* copper cadmium gallium sulfide (CuCdGaS<sub>3</sub>) in Cm, No. 8: r2SCAN atomic volume 21 Å³ per atom
* Pb3(PO4)2 in C2/c: r2SCAN atomic volume 15 Å³ per atom [experiment: volume = 13.90 Å³/atom (298 K, diffraction)]
* samarium palladium oxide (Sm<sub>2</sub>PdO<sub>4</sub>) in Cmce, No. 64: HSE06 atomic volume 14 Å³ per atom
* N<sub>2</sub>PTi<sub>4</sub> in Cmcm, No. 63: r2SCAN atomic volume 12 Å³ per atom
* popovite (As<sub>2</sub>Cu<sub>5</sub>O<sub>10</sub>): r²SCAN+U atomic volume 12 Å³ per atom
* Y7Al24NbO48 in P1: r2SCAN atomic volume 11 Å³ per atom
* thulium manganese oxide (TmMn<sub>2</sub>O<sub>6</sub>) in P-31m, No. 162: r²SCAN+U atomic volume 11 Å³ per atom
* InAlSe2 in I4/mcm: r2SCAN atomic volume 26 Å³ per atom
* barium magnesium phosphide (BaMg<sub>2</sub>P<sub>2</sub>) in P-3m1, No. 164: r²SCAN+rVV10 atomic volume 25 Å³ per atom
* Ni<sub>6</sub>S<sub>2</sub>Si in I4mm, No. 107: r2SCAN atomic volume 12 Å³ per atom
* lithium cadmium indium sulfide (LiCd<sub>2</sub>InS<sub>4</sub>) in Cm, No. 8: r²SCAN+rVV10 atomic volume 24 Å³ per atom
* cadmium zinc telluride (Cd<sub>4</sub>ZnTe<sub>5</sub>) in I-4, No. 82: r²SCAN+rVV10 atomic volume 33 Å³ per atom
* silver phosphide (Ag<sub>2</sub>P<sub>3</sub>) in C2/m, No. 12: r2SCAN atomic volume 20 Å³ per atom
* calcium lanthanum carbide (CaLa<sub>2</sub>C) in P-3m1, No. 164: r2SCAN atomic volume 32 Å³ per atom
* intermetallic Sc<sub>3</sub>Os<sub>2</sub>Tl in P-3m1, No. 164: r2SCAN atomic volume 18 Å³ per atom
* orthorhombic P<sub>2</sub>W: r2SCAN atomic volume 15 Å³ per atom [experiment: volume = 14.64 Å³/atom (diffraction)]